Crystal & Space group & Case & Method & Remark & Result & expt. \\
\hline
zinc-blende CdSe & F-43m & -1.6% uniaxial strain along [001] & DFT-PBEsol & - & electron effective mass 0.05 electron masses & CdSe (F-43m): electron mass 0.119 m_e (film, doped, 10.5 nm, 4.2 K, cyclotron resonance) \\
C2 Ta1 Zr1 & No. 129 & - & revPBE & doubtful: it includes the strain energy of another functional's geometry & formation energy -0.78 eV per atom & - \\
Ga1 H1 Sn1 Sr1 & No. 156 & - & DFT-PBEsol & - & calculated smallest direct gap 0.591 eV & - \\
Al1 Cu2 Ti1 & No. 225 & - & DFT (LDA) & - & density of states within about 0.2 eV of the Fermi level 0.408 states/eV per atom; mean Fermi velocity 5.126 10⁵ m/s; shear modulus (Hill average) 67.42 GPa; Young's modulus (Hill average) 177.6 GPa; elastic constant C11 202.2 GPa; elastic constant C12 141.2 GPa & - \\
CaGeO$_3$ (calcium metagermanate) & No. 167 & - & SevenNet-l3i5 (machine-learned potential) & - & volume 15.0 Å³ per atom & CaGeO3 (Pnma): volume 10.32 Å³/atom (diffraction) \\
K8 Se3 Te1 & No. 221 & - & WC & doubtful: it includes the strain energy of another functional's geometry & energy of mixing from K2Te and K2Se in the Fm-3m structure 6.306 meV/atom & - \\
Mo1 Ti1 & No. 221 & - & AM05 & - & density of states within about 0.2 eV of the Fermi level 1.676 states/eV per atom; mean Fermi velocity 4.302 10⁵ m/s & - \\
Ag4 Cd1 Mg3 & No. 229 & - & DFT-r2SCAN & - & density of states within about 0.4 eV of the Fermi level 0.254 states/eV per atom & - \\
B3 beryllium telluride & - & -0.8% (001) biaxial strain & PBEsol+D3 & - & energy relative to the unstrained cell 0.978 meV/atom; mean in-plane stress, positive in tension -0.865 GPa & - \\
CsCl-type IrGa & - & - & DFT-PBE & without LO-TO splitting & highest zone-center phonon 168 cm⁻¹ & - \\
Ge1 Mo1 Si1 W1 & No. 156 & - & DFT-PBEsol & - & bulk modulus 215 GPa & - \\
Al2 As2 Ga1 N1 & No. 119 & - & DFT-PBEsol & - & formation energy -0.46 eV per atom & - \\
CdAs$_2$ (cadmium diarsenide) & No. 98 & P = 0.5 GPa & DFT-PBEsol & doubtful: the gap is so narrow that the bands may be inverted & hole mass (harmonic mean over directions) 0.165 m_e & CdAs2 (I4122) at ambient pressure: hole mass 0.094 m_e (along c, cyclotron resonance) \\
Ge1 Mg1 O2 & No. 166 & - & DFT-PBEsol & without LO-TO splitting & highest zone-center phonon 486 cm⁻¹ & - \\
Al & Fm-3m & +1.6% biaxial strain in the (111) plane, other dimensions held & AM05 & - & density of states within about 0.2 eV of the Fermi level 0.396 states/eV per atom; mean Fermi velocity 14.90 10⁵ m/s; Drude plasma energy (mean over directions) 12.47 eV; Drude plasma energy (in the basal plane) 12.53 eV; Drude plasma energy (along c) 12.35 eV; resistivity times mean free path, ρλ (mean over directions) 4.992 10⁻¹⁶ Ω m² & unstrained Al (Fm-3m): plasma energy 14.76 eV (Drude parameter), plasma energy 14.98 eV, plasma energy 15.3 eV (Drude fit to optical data), product of resistivity and mean free path 7.6 10⁻¹⁶ Ω m² (single crystal, by Fuchs' model, residual resistivity against thickness) \\
A15 Nb3Os & Pm-3n & - & DFT-PBEsol & - & phonon-limited resistivity at 300 K 25.5 μΩ cm & - \\
rhombohedral KNbO3 & R3m & at 2 GPa & WC & doubtful & hole mass (harmonic mean over directions) 1.480 m_e & - \\
TaTiW2 & P4/mmm & - & vdW-DF-cx & - & density of states within about 0.2 eV of the Fermi level 1.202 states/eV per atom; mean Fermi velocity 4.887 10⁵ m/s & - \\
hexagonal Na3Sb & P63/mmc & - & DFT-r2SCAN & - & electron effective mass 0.12 electron masses & - \\
α-Ti & P63/mmc & at 5 GPa & DFT-PBEsol & - & elastic Debye temperature 404.4 K & Ti (P63/mmc) at ambient pressure: Debye temperature 420 K (compiled low-temperature limit) \\
AlGa3P4 & P-43m & - & PET-OMat-S (machine-learned potential) & - & volume 20.9 Å³ per atom & - \\
zinc-blende aluminum phosphide & No. 216 & P = 6 GPa & WC & - & calculated smallest direct gap 3.571 eV & AlP (F-43m) at ambient pressure: smallest direct gap 3.6 eV (298 K, at zone centre) \\
HfPd2Al & Fm-3m & on the lattice of HfCu2Al & DFT-PBEsol & - & mean distance to the nearest neighbour 2.656 Å; mean distance from the Pd site to its 8 nearest neighbours 2.656 Å & - \\
scheelite-type PbWO4 & I41/a & - & DFT-PBEsol & - & calculated band gap 3.07 eV & band gap 4.7 eV (thermoluminescence and photocurrent) \\
In3GaSb4 & P-43m & - & PET-OMAD-S (machine-learned potential) & without LO-TO splitting & highest zone-center phonon 191 cm⁻¹ & - \\
Ga1 In1 N3 Sc1 & No. 156 & - & DFT-PBE & - & electron effective mass 0.38 electron masses & - \\
alpha-germanium telluride & No. 160 & P = 3 GPa & B3PW91 & - & calculated smallest direct gap 1.186 eV & - \\
La1 Zn5 & No. 191 & - & PBEsol+D3(BJ) & - & density of states within about 0.2 eV of the Fermi level 0.372 states/eV per atom & - \\
CsCl-type IrAl & - & (001) plane strained biaxially by -1.5%, remaining dimensions unchanged & DFT-PBEsol & doubtful & phonon-limited resistivity at 300 K 3.5 μΩ cm & - \\
rock-salt lanthanum monotelluride & No. 225 & - & PBEsol+SOC & - & calculated band gap 0.00 eV & band gap 0 eV (NaCl type, a metal, no gap) \\
Al1 Ga1 P2 & No. 156 & - & DFT-r2SCAN & - & formation energy -0.62 eV per atom & - \\
Mo2 N4 Ti1 Zr1 & No. 99 & - & DFT-PBEsol & without LO-TO splitting & highest zone-center phonon 625 cm⁻¹ & - \\